DFT results

According to DD-RSH-CAM with spin-orbit coupling, CsHg2I5 [#11] has a theoretical lowest direct band-to-band transition energy minus band gap in DD-RSH-CAM of 0.00 eV. At the derived from displacements and Berry phases for the dielectric response (r2SCAN+U) level, Mn3Ta2O8 [#88] shows a lowest polar phonon frequency of 37 cm-1. At the Boltzmann equation in r2SCAN level, CuAlSnS4 [Imma] shows an off-diagonal share of the lattice thermal conductivity at 300 K from r2SCAN Boltzmann transport of 4.18 %, a lattice thermal conductivity anisotropy ratio κ_max/κ_min at 300 K (BTE, r2SCAN) of 1.11, a lowest directional κ_L at 300 K (r2SCAN, phonon BTE) of 5.92 W/mK, a mean relative phonon linewidth at 300 K (BTE, r2SCAN) of 2.44 % and an orientation-averaged phonon thermal conductivity at 300 K from r²SCAN Boltzmann transport calculations of 6.26 W/mK. According to r2SCAN, 1T-TiSe2 has a V/N of 23.1 Å³ per atom. Measurements on it find a volume of 21.60 Å³/atom (diffraction). According to r2SCAN, Cu2InBSe4 [#82] has a highest principal lattice thermal conductivity (LTC) at 300 K from an r2SCAN phonon BTE calculation of 3.34 W/mK. At the B3LYP level, Zn2HfO4 [#12] shows a high-frequency relative permittivity of 3.63, a min. optical phonon freq. (Γ point) of 91 cm-1 and a highest Γ-point phonon frequency including LO–TO splitting of 726 cm-1. According to r2SCAN, AlB2-type MgB2(11-22) has a workfunction of 3.82 eV. At the r2SCAN+rVV10 level, Bi3TaO7 [P-1] shows a theoretical band gap of 2.84 eV. At the r2SCAN level, Sc2InO [#63] shows a density of 5.24 g/cm³, an energy above the convex hull of competing phases of 31 meV atom⁻¹, a cohesive energy per atom of 5.21 eV atom⁻¹ and a total density of states (TDOS) at E_F of 0.41 per eV per atom. At the r2SCAN level, Mn2Pd5Cu [#139] shows a magnetic moment of 1.16 Bohr magnetons per atom. At the r2SCAN, for the best-conducting or the mean polarisation level, NdMgNi4 [#216] (remark: above a zero of ε1 at 0.41 eV that is too damped to count) shows an E_pl of the lowest plasmon mode (best-conducting or average polarization) of 10.86 eV. According to a fit to the RPA's screening (on r2SCAN's bands), Sr2La2O5 [#63] has an inverse range of the dielectric screening of 1.38 Å⁻¹. At the r2SCAN level, Ta3O7F(110) [#65] shows an E_surf of 0.74 J/m². At the HSE06+D3 level, LiInTe2 [#122] shows a V/N of 30.8 Å³ per atom. According to an optimally tuned hybrid (PBE-based), w-AlN has a theoretical difference between the minimum direct gap and the fundamental gap with the optimally tuned hybrid functional of 0.00 eV, an optimally tuned α_SR of 30.0 % and a Wannier spread Ω of the orbital used for tuning of 1.29 Å². According to anisotropic Eliashberg theory in r2SCAN, Ti6CO2 [#162] has an anisotropic Migdal–Eliashberg critical temperature T_c (r²SCAN, SOC-corrected where applicable) of 15.1 K. According to r2SCAN, AgZn3 [#187] has an rms Fermi velocity of 12.99 10⁵ m/s, an ω_p (E ∥ a) of 8.16 eV, a b-axis plasma energy ħω_p of 8.16 eV and a plasma frequency ω_p along c of 8.32 eV. According to PBEsol, for the best-conducting or the mean polarisation, SrNi2Ir3 [P6/mmm] (wavelength: 633, thickness: 10) (remark: above a zero of ε1 at 6.93 eV that is too damped to count) has an E_pl of the lowest plasmon mode (best-conducting or average polarization) of 13.80 eV. At the Boltzmann equation in r2SCAN level, Zr3GeO8 [I-42m] shows an off-diagonal share of the lattice thermal conductivity at 300 K from r2SCAN Boltzmann transport of 11.24 %, a lattice thermal conductivity anisotropy ratio κ_max/κ_min at 300 K (BTE, r2SCAN) of 1.26, a lowest directional κ_L at 300 K (r2SCAN, phonon BTE) of 3.77 W/mK, a mean relative phonon linewidth at 300 K (BTE, r2SCAN) of 2.33 %, an orientation-averaged phonon thermal conductivity at 300 K from r²SCAN Boltzmann transport calculations of 4.43 W/mK and a r²SCAN κ_l,avg at T = 300 K and grain size d = 20 nm of 2.83 W/mK. According to G₀W₀@r2SCAN, Rh2TiSi [#139] has a G0W0 electron lifetime at 2 eV of 4.8 fs, an electron inelastic mean free path λ at 2 eV in the G0W0 approximation of 1.7 nm, an electron inelastic mean free path λ at 5 eV in the G0W0 approximation of 1.1 nm, a hot-hole lifetime at 2 eV (G0W0) of 13.2 fs and a hole λ_inel (2 eV, G₀W₀) of 4.7 nm. At the r2SCAN level, the (411) surface of Cr [Im-3m] shows a workfunction of 3.69 eV. Experimentally, Cr (α, bcc, Im-3m) has a work function of 4.5 eV. At the r2SCAN+rVV10 level, Cu3NbTe2Se2 [#35] shows a shear modulus G of 26 GPa and an E-modulus of 64 GPa. According to Boltzmann equation in r2SCAN+U, CrHf2O6 [#2] (remark: without scattering by spins) has a κ_lat anisotropy ratio (max/min) at 300 K from BTE calculations using r2SCAN with a Hubbard U correction of 1.61, a smallest principal value of the lattice thermal conductivity tensor at 300 K from the Boltzmann transport equation with r²SCAN+U of 9.38 W/mK and a r2SCAN+U direction-averaged lattice thermal conductivity κ_L at 300 K of 12.23 W/mK. At the r2SCAN+U level, RaCu(AsO4)F [P212121] shows a shear modulus G of 34 GPa and an E-modulus of 89 GPa.